Task: estimate the PBEsol+SOC result for UIn3 in Pm-3m.
Answer: calculated band gap Eg 0.00 eV
As measured, it has a band gap of 0 eV (a metal, no gap).

Q: What does LDA give for B2 InY?
A: The calculated band gap Eg is 0.00 eV.

Q: What does PBEsol give for FeIr3 in Pm-3m (+1.6% strain along the [001] axis, no transverse cell relaxation)?
A: The calculated band gap Eg is 0.00 eV.

Q: What does mBJ give for Pb3ZnSe4 in R-3m?
A: The calculated band gap Eg is 0.75 eV.

Task: estimate the r2SCAN result for PtPd7 in Cmmm.
Answer: calculated band gap Eg 0.00 eV

Q: What does HSE06 give for Cu2CdSnS2Se2 in P1?
A: The calculated band gap Eg is 0.91 eV.

Task: estimate the optB88-vdW result for NbPtGe in Pnma.
Answer: calculated band gap Eg 0.00 eV
Measurements on NbPtGe (Pnma) find a band gap of 0 eV (metallic, no gap).

Q: What does LDA give for ScHfTaO6 in P-31c (ε_biax = -2.25% in the (0001) plane, all other strains zero)?
A: The calculated band gap Eg is 3.50 eV.

Task: estimate the SCAN result for Mg4CdSnS6 in P2/m (on the lattice of Mg4CdZnS6).
Answer: calculated band gap Eg 0.74 eV

Q: What does HSE06 give for Ga5Al3As8 in R3m (R3m ordering, 38% unlike pairs) (remark: doubtful: the cell may not be fully relaxed)?
A: The calculated band gap Eg is 1.62 eV.

Task: estimate the DD-r2SCANH result for SbNO2F6 in Cmmm (at p = 2 GPa).
Answer: calculated band gap Eg 9.76 eV

Q: What does DD-r2SCANH give for MgZnS2 in P-4m2?
A: The calculated band gap Eg is 4.56 eV.